PBE run on trigonal MnCo₂ in P3̄m1, no. 164, -1% uniaxial strain parallel to [11̄00] finished: calculated E_g = 0.00 eV
PBE run on orthorhombic Sc₃Al₂N₅ in Immm, no. 71, (001) biaxial strain, ε = -0.5% finished: calculated E_g = 0.48 eV
LDA (VWN) run on rhombohedral WSSe in R3m, no. 160 finished: calculated E_g = 0.77 eV; vs experiment: WSSe (R3m): optical gap = 1.77 eV (film, 1 layer, 295 K, micro-photoluminescence peak)
PBE0@PBE run on trigonal InAlN₂ in P3m1, no. 156, +1.5% uniaxial strain parallel to [0001] finished: calculated E_g = 2.26 eV; vs experiment: Al0.5In0.5N (alloy, wurtzite, P63mc): optical gap = 2.56 eV (film, sputtered on sapphire, degenerate n-type 10^20-10^21 cm-3, Burstein-Moss shifted)
PBE run on tetragonal K₂PbTiO₄ in I4̄m2, no. 119 finished: calculated E_g = 0.91 eV
rVV10 run on Sn2Hg6Se5Te3 in Pm finished: calculated E_g = 0.00 eV
PBE+D3(BJ) run on TaMo3S8 in Pmm2, -0.8% uniaxial strain along [001] finished: calculated E_g = 0.00 eV
HSE06 run on orthorhombic Pb₂ZrSnO₆ in Pmm2, no. 25 finished: calculated E_g = 3.42 eV
PBE run on orthorhombic InGaPBi in Pmm2, no. 25, in the InAlPBi lattice finished: calculated E_g = 0.00 eV
HSE06@PBE run on wurtzite CdS in P63mc finished: calculated E_g = 1.97 eV; vs experiment: band gap = 2.58 eV (at 1.3 K)
PBE run on orthorhombic Zn₃Ge₃As₄F₄ in Imm2, no. 44 finished: calculated E_g = 0.00 eV
HSE06@PBE run on monoclinic Ge₃Si₃N₈ in Cc, no. 9, (100) biaxial strain, ε = -1.5% finished: calculated E_g = 5.01 eV
rev-vdW-DF2 run on monoclinic LaTa₃O₉ in C2/m, no. 12, +2% axial strain along [010] at fixed cross-section finished: calculated E_g = 2.25 eV; vs experiment: unstrained LaTa3O9 (perovskite): band gap = 3.87 eV
HSE06@PBE run on cubic KF in Fm3̄m, no. 225, at p = 2.5 GPa finished: calculated E_g = 8.69 eV; vs experiment: KF (rock-salt, Fm-3m) at ambient pressure: band gap = 11.0 eV (approximate)
GW (G0W0@PBE) run on orthorhombic HfSiO₄ in Cmmm, no. 65 finished: calculated E_g = 3.77 eV; vs experiment: HfSiO4 (amorphous): band gap = 6.0 eV
PBE run on Ag3In in Cmmm finished: calculated E_g = 0.00 eV
PBEsol run on orthorhombic Cd₃SeTe₂ in Imm2, no. 44, (001) biaxial strain, ε = +0.75% finished: calculated E_g = 0.48 eV
PBE run on orthorhombic BaPbZr₂O₆ in Pmm2, no. 25, +3% biaxial strain in (010), no Poisson relaxation finished: calculated E_g = 3.31 eV
PBEsol run on L10 NiFe, +1.5% axial strain along [001] at fixed cross-section finished: calculated E_g = 0.00 eV
GW (G0W0@PBE) run on wurtzite GaP in P63mc, +1% biaxial strain in the (0001) plane finished: calculated E_g = 1.72 eV; vs experiment: GaP (P63mc): band gap = 2.19 eV (nanostructure, film, 10 K, photoluminescence excitation)
LDA run on BaBi₂Te₄, atomically thin sheet finished: calculated E_g = 1.16 eV
PBE0@PBE run on hexagonal BeLu₂P₂S in P6̄m2, no. 187 finished: calculated E_g = 2.37 eV
PBE+D3(BJ)+SOC run on zinc-blende AgI, I4̄m2 symmetry prior to optimization finished: calculated E_g = 1.07 eV; vs experiment: band gap = 2.8 eV (zincblende)
LDA run on Sr2SnTiO6 in P4/mmm finished: calculated E_g = 1.86 eV